First-principles data

ordered Ge1.5Si1.5N4 in P-6, no. 174 / PET-OMAD-S+D3(BJ) (machine-learned potential) / formation energy per atom -0.79 eV per atom
lanthanum zinc antimonide (LaZnSb2) in P4/nmm, no. 129 / MACE-MPA-0 (machine-learned potential) (remark: doubtful: it relaxed to a cell whose proportions differ from the given one's by over 8%) / formation energy per atom -0.68 eV per atom
TiSiC2 in Cm, no. 8 / PET-OMat-S (machine-learned potential) / formation energy per atom -0.11 eV per atom
NiCdBi8 in C222 / PET-OMat-S (machine-learned potential) / formation energy per atom 0.09 eV per atom
HfPtS2Se2 in P3m1, no. 156 / PET-OMat-S (machine-learned potential) (remark: doubtful: it includes the strain energy of another functional's geometry) / formation energy per atom -0.97 eV per atom
ZrTiMn in Imma / DFT-PBEsol (remark: doubtful: it includes the strain energy of another functional's geometry) / formation energy per atom -0.16 eV per atom
TaWMo3As5 in P3m1 / DFT (LDA) / formation energy per atom -0.29 eV per atom
niobium tungsten molybdenum selenide (NbW2MoSe8) in P-6m2, no. 187 / DFT-PBE (remark: doubtful: it includes the strain energy of another functional's geometry) / formation energy per atom -0.62 eV per atom
In5N2Sb3 in I-4m2, no. 119 / SevenNet-0 (machine-learned potential) (remark: doubtful: it relaxed to a cell whose proportions differ from the given one's by over 8%) / formation energy per atom 0.19 eV per atom
AlCNi3 in Pm-3m, no. 221 / DFT-PBEsol / formation energy per atom -0.24 eV per atom
LuGa3 intermetallic in Pm-3m, no. 221 / SCAN / formation energy per atom -0.56 eV per atom; vs lab value: formation enthalpy = -209 kJ/mol (high-temperature direct synthesis calorimetry)
Zn3SSe2 in P3m1, no. 156 / DFT-PBEsol / formation energy per atom -0.71 eV per atom
lithium silver vanadium oxide (LiAg2VO4) in Pmn2_1, no. 31 / PBE+U / formation energy per atom -1.65 eV per atom
Sn7Ge3Si2 in P3m1, no. 156 / DFT-PBE / formation energy per atom 0.10 eV per atom
Al3B3N5As in P3m1 / rev-vdW-DF2 / formation energy per atom -0.85 eV per atom
PtCoNi6 intermetallic in P4/mmm, no. 123 / DFT-PBEsol / formation energy per atom -0.02 eV per atom